First-principles data

- akimotoite (MgSiO3) in R-3, (11-20) surface, 9.6 Å film: HSE06@PBE calculated E_g 5.28 eV; vs expt.: bulk MgSiO3 (enstatite, Pbca): band gap = 8.8 eV (300 K, normal-incidence specular reflectance)
- Mg3Zn3Se5O in R3, neutral Se vacancy (site 2 of 3), 24-atom cell, from the pure elements: PET-OMat-S+D3(BJ) (machine-learned potential) formation energy E_f 3.27 eV
- Ba3SiO5 in I4/mcm: GGA-PBEsol lattice constant a 7.276 Å, unit cell dimension c 11.27 Å, volumetric mass density 5.792 g cm⁻³, avg. NN distance r_NN 2.120 Å, mean bond length at the Si site for 4-fold coordination 1.651 Å; vs expt.: a = 7.302, c = 11.218 Å (diffraction)
- argutite (GeO2), (001) surface, slab thickness = 5.8 Å: GGA-PBEsol electron affinity 5.82 eV
- Ta5NbC3N3 (010) surface in #38, slab thickness = 13.6 Å: PET-OMAD-S (machine-learned potential) specific surface energy 3.42 J/m2
- K3LiGe4 in #62: MACE-MPA-0 (machine-learned potential) ΔE_f -0.27 eV/atom
- AgCuBr2 (11-20) surface in #160, slab thickness = 8.4 Å: GGA-PBE VBM depth below vacuum 5.20 eV
- HfMoO5 in #31: PET-MAD-S 1.6 (machine-learned potential) (remark: without LO-TO splitting) maximum zone-center phonon frequency (no LO-TO splitting) 960 cm-1
- CdCl2 in #166, freestanding sheet, 1L: rev-vdW-DF2 cleavage energy E_cl 0.19 J/m2
- TiS2, As_S defect in a sheet, 1/24 substitution: GGA-PBE substitution energy E_sub 2.04 eV
- Co2Cu (001) surface in #10, slab thickness = 12.1 Å: GGA-PBE total magnetic moment per atom 1.13 Bohr magnetons per atom
- Lu2Co5RuB4 in Cmmm: GGA-PBEsol volumetric mass density 10.19 g cm⁻³, avg. NN distance r_NN 2.187 Å, lattice constant a 4.928 Å, unit-cell parameter b 8.778 Å, unit cell dimension c 5.945 Å, mean bond length at the Co site for 4-fold coordination 2.056 Å
- Ge5STe4 (010) surface in #8, slab thickness = 8.1 Å: HSE (remark: doubtful) calculated minimum vertical band gap 1.099 eV
- TaRe in #65, Sc_Ta defect, 1/16 substitution: GGA-PBEsol (remark: doubtful: it includes the strain energy of another functional's geometry) substitution energy E_sub 0.35 eV
- Hf2ZrCN2 (010) surface in #44, slab thickness = 4.5 Å: GGA-PBEsol avg. NN distance r_NN 2.191 Å, geometric slab thickness excluding atomic radii 2.364 Å, shortest interatomic distance 2.159 Å
- ZrTi2 (11-20) surface in #187, slab thickness = 9.4 Å: GGA-PBEsol electronic density of states near the Fermi level (within about 0.2 eV) 1.551 states/eV per atom
- LuRuB4 in #55: r²SCAN volume 9.8 Å3/atom
- NaLiO in #194, neutral Va_Na defect, pure-element reservoirs, 24-atom supercell: rSCAN (remark: doubtful: it includes the strain energy of another functional's geometry) formation energy E_f 2.79 eV
- AlGaO3 in #161: MACE-MPA-0 (machine-learned potential) elastic modulus C44 105.6 GPa, Poisson's ratio (Hill) 0.275, longitudinal wave velocity of the polycrystalline aggregate 8.520 km s⁻¹, aggregate shear-wave velocity V_S 4.749 km s⁻¹, Debye temperature (elastic) 748.3 K
- ZnSiN2 in #156, C_N defect (next to 1 Si), at a (0001) biaxial strain of +3.6% (ordered structure's axes), site fraction 1/18: GGA-PBEsol lattice constant a 3.153 Å, unit cell dimension c 5.150 Å, mean nearest-neighbor distance d_NN of the dopant site 1.751 Å, relative change in mean atomic volume 0.451 %
- Ti2Co3Al3 in #115: DFT-LDA electronic density of states near the Fermi level (within about 0.4 eV) 1.013 states/eV per atom
- Cd5MgS5Se in P31m, (10-10) surface, 18.6 Å film: r²SCAN VBM depth below vacuum 6.33 eV
- PbBr2 in #62, freestanding sheet, 2-layer slab: r2SCAN+rVV10 electron affinity 4.13 eV
- Ni4GeSi3 in #146: PET-OMat-S (machine-learned potential) G_Hill 34.36 GPa, VRH Young's modulus 96.31 GPa, elastic modulus C11 230.2 GPa, elastic modulus C12 130.9 GPa, elastic modulus C13 136.2 GPa, elastic modulus C33 201.6 GPa